Simulation summary

tetragonal HgAg2GeSe4 [#82] / DFT (r2SCAN) (remark: without LO-TO splitting) / highest Γ-point phonon frequency 253 1/cm
AlAs (aluminum arsenide), (110) in-plane biaxial strain of +1.5%, no out-of-plane cell relaxation / rSCAN / strain energy 5.684 meV atom⁻¹ / direction-averaged in-plane stress σip (positive for tension) 2.630 GPa
orthorhombic HgNa2Br4 [#65] / PET-OMAD-S+D3(BJ) (machine-learned potential) / bulk elastic modulus 16 GPa
monoclinic AlCsSe3 [#9], (001) in-plane biaxial strain of +1.6%, no out-of-plane cell relaxation / B3LYP / computed band-gap energy 3.10 eV
tetragonal Cs2TeCl4IBr [#107] / DFT (r2SCAN) / electron effective mass m* 0.53 m0
rhombohedral Mg5SSeTe3 [#160] / DFT (r2SCAN) / length of lattice vector a 4.377 Å / c 53.93 Å / density ρ 3.425 g/cc / mean distance to the closest neighbouring atom 2.625 Å / minimum distance from S to its nearest neighbors 2.444 Å / longest S bond length in the first coordination shell 2.603 Å
hexagonal InAgNa2Se2 [#187] / DFT (PBEsol) / elastic tensor component C33 29.70 GPa / elastic tensor component C44 13.00 GPa / Poisson's ratio νH in the Hill approximation 0.389 / polycrystalline longitudinal sound velocity 2.950 km s⁻¹ / polycrystalline transverse sound velocity 1.257 km s⁻¹ / Debye temperature from elastic wave velocities 149.3 K
FeZnSn2O6 [R3] / DFT (PBEsol) / V/N 11.5 A^3/atom
Hf2N2Te [Immm] / WC / V/N 18.8 A^3/atom
monoclinic GeSe2O6 [#14] / SG4 / mean high-frequency relative permittivity 3.516 / polarization-averaged long-wavelength refractive index 1.875
monoclinic Pd8NbZr3 [#12] / hybrid DFT (HSE06) / computed band-gap energy 0.00 eV
orthorhombic HfNBr (hafnium nitride bromide) [#59] / DFT-LDA / V/N 20.0 A^3/atom; vs experiment: volume 21.12 Å³/atom (diffraction)
trigonal SnLiAs [#156] / rev-vdW-DF2 / mean density of states in a window of roughly ±0.2 eV centred on EF 0.125 states/eV per atom / polycrystalline shear modulus in the Voigt-Reuss-Hill approximation 10.16 GPa / VRH Young's modulus 26.63 GPa / elastic tensor component C11 64.58 GPa / elastic tensor component C12 22.99 GPa / elastic tensor component C13 14.74 GPa
KLaSn2O6 [C2/m] / DFT (PBEsol) / polycrystalline shear modulus in the Voigt-Reuss-Hill approximation 31.96 GPa / VRH Young's modulus 85.55 GPa / Poisson's ratio νH in the Hill approximation 0.338 / polycrystalline longitudinal sound velocity 5.349 km s⁻¹ / polycrystalline transverse sound velocity 2.644 km s⁻¹
monoclinic Ca3NF3 [#11] / DFT (PBEsol) / V/N 15.0 A^3/atom
BaLaCu2As2 [P-3m1] / hybrid DFT (HSE06) (remark: doubtful: it includes the strain energy of another functional's geometry) / formation energy from the elements -1.00 eV atom⁻¹
tetragonal GaCo2Mg3 [#123] / SevenNet-l3i5 (machine-learned potential) (remark: without LO-TO splitting) / highest Γ-point phonon frequency 321 1/cm
tetragonal AgPdZr4 [#123] / DFT (PBEsol) (remark: without LO-TO splitting) / highest Γ-point phonon frequency 225 1/cm
tetragonal NiZrTi2 [#123] / rVV10 / mean density of states in a window of roughly ±0.2 eV centred on EF 1.020 states/eV per atom / avg. Fermi velocity vF 2.602 10⁵ m/s
Ca2SnGeTe4 [P2/m] / DFT (PBEsol) / V/N 30.2 A^3/atom
tetragonal Zn2CuNiPt2Ti2 [#115] / vdW-DF3-opt1 / mean density of states in a window of roughly ±0.2 eV centred on EF 0.750 states/eV per atom
rhombohedral GaGeSi6 [#146] / OFR2 / mean density of states in a window of roughly ±0.2 eV centred on EF 0.193 states/eV per atom
tetragonal Zn4Cu3Au [#123] / TM (remark: doubtful: it includes the strain energy of another functional's geometry) / formation energy from the elements -0.13 eV atom⁻¹
monoclinic CdCa3F4Cl4 [#6] / r2SCAN+D3(BJ) / Cd–neighbour distance averaged over the 7 closest atoms 2.504 Å / Ca–neighbour distance averaged over the 7 closest atoms 2.512 Å